compound; space group; system; functional; remark; result; experimental value
BeHgGeSe4; I-4; neutral Ge vacancy, 35-atom cell; r2SCAN; -; "calculated width of the largest electronic gap close to EF 0.708 eV; calculated energy gap between occupied and unoccupied states 0.708 eV"; -
Zn2Cu2Ca3P4; P-3m1; point defect Sb_{P} (3-fold site), on 1 of 12 sublattice sites; HSE06; -; "calculated width of the largest electronic gap close to EF 0.611 eV; calculated energy gap between occupied and unoccupied states 0.611 eV"; -
scrutinyite (plumbic oxide); -; point defect P_{O}, on 1 of 16 sublattice sites; HSE06; -; "calculated width of the largest electronic gap close to EF 0.290 eV; calculated energy gap between occupied and unoccupied states 0.000 eV"; undoped PbO2 (β, P42/mnm): optical gap 1.7 eV
Al3Ga5N7P; Cm; point defect Mn_{Al} (site 2 of 3), on 1 of 6 sublattice sites; DD-PBE0; doubtful: the moment doesn't fit the electron count, so bands are partly filled on this k-mesh; "calculated width of the largest electronic gap close to EF 0.976 eV; calculated energy gap between occupied and unoccupied states 0.000 eV; net spin magnetisation per cell 5 μ_B; maximum site-projected spin moment 4.350 μ_B"; -
NaAuPbTe2; P-1; -; r2SCAN+rVV10; -; "calculated width of the largest electronic gap close to EF 1.207 eV; calculated energy gap between occupied and unoccupied states 1.207 eV"; -
cubic barium metastannate; Pm-3m; point defect Ag_{Sn}, on 1 of 7 sublattice sites; r2SCAN; -; "calculated width of the largest electronic gap close to EF 1.011 eV; calculated energy gap between occupied and unoccupied states 0.000 eV"; undoped BaSnO3 (Pm-3m): band gap 3.0 eV
chalcopyrite silver thioaluminate; -; -; DD-r2SCANH; -; "calculated width of the largest electronic gap close to EF 3.790 eV; calculated energy gap between occupied and unoccupied states 3.790 eV"; band gap 3.13 eV (single crystal, room-temperature gap)
MgTe; F-43m; Bi substituting for Mg, 1 in 16; PBEsol+D3(BJ); -; "calculated width of the largest electronic gap close to EF 1.791 eV; calculated energy gap between occupied and unoccupied states 0.000 eV"; undoped MgTe (F-43m): band gap 3.6 eV